Simulation summary

Crystal  Symmetry  Case  Theory  Result  lab value
(1 1 1) Ta₂V₃B₆ surface  Cmmm, no. 65  -  DFT (r2SCAN)  surface energy γ 3.12 J/m^2  -
BN  F-43m  -  DFT (r2SCAN)  computed band gap E_g 5.00 eV  band gap 6.4 eV (zincblende, 300 K, indirect)
ZrPtGe  Pnma  no spin  hybrid DFT (HSE06)  formation energy -1.17 eV atom⁻¹  -
Sb₂O₅  C2/c, no. 15  -  r2SCAN+rVV10  mean atomic volume 11.4 A^3/atom  volume 11.37 Å³/atom (diffraction)
Mn2Sn3O8  C2/m  -  hybrid DFT (HSE06)  computed smallest direct band-gap energy E_g,dir 2.37 eV  -
rucklidgeite (PbBi₂Te₄)  R3̄m, no. 166  -  evGW0 from r2SCAN  minimum vertical QP gap in eigenvalue-only self-consistent GW with fixed W (evGW0) 0.79 eV  -
(0 1 0) CsBeAsO₄ surface  Pna2₁, no. 33  -  DFT (r2SCAN)  surface energy γ 0.44 J/m^2  -
(0 1 3) Fe₁₃Pt₃ surface  Amm2, no. 38  -  DFT (r2SCAN)  surface energy γ 2.28 J/m^2  -
CuMn₂Ti₃(PO₄)₆  P1, no. 1  -  hybrid DFT (HSE06)  formation energy -2.47 eV atom⁻¹  -
RbInTe₂  I4/mcm, no. 140  -  hybrid DFT (HSE06)  mean atomic volume 37.8 A^3/atom  -
SrThIr₄  F4̄3m, no. 216  -  DFT (r2SCAN)  formation energy -0.65 eV atom⁻¹  -
kolbeckite (ScPO₄·2H₂O)  -  -  r2SCAN+rVV10  formation energy -2.13 eV atom⁻¹  formation enthalpy -2421 kJ/mol for ScPO4(H2O)2 (298 K)
Sc4HfN4  R-3m  (10-14) surface  DFT (r2SCAN)  surface energy γ 1.87 J/m^2  -
Ba4In6O13  Iba2  (211) surface  DFT-PBEsol  surface energy γ 0.88 J/m^2  -
K2HgSnS4  I-42m  -  DFT (r2SCAN)  modulus of rigidity 14 GPa; Young's modulus of elasticity 36 GPa  -
α-TeO2  P41212  -  DFT (r2SCAN)  mean atomic volume 15.1 A^3/atom  volume 14.70 Å³/atom (diffraction)